Computed values

formula, space group, case, experiment, method, remark, result
HfZr2S6, C2/m, "isolated sheet, 2 layers", -, rev-vdW-DF2, -, E_vac − E_CBM 5.62 eV
YInAlGaO6, R3, "Sn_{In} center, 1 in 4", -, PBE, doubtful, total magnetic moment per cell 0.926 μ_B
AlBN2, P3m1, "(11-20) face, 8.6 Å film", -, SevenNet-l3i5 (machine-learned potential), -, γ_surf 0.68 J m⁻²
cubic strontium titanium trioxide, -, -, volume = 11.91 Å³/atom (diffraction), LDA, -, mean atomic volume 11.5 Å³ per atom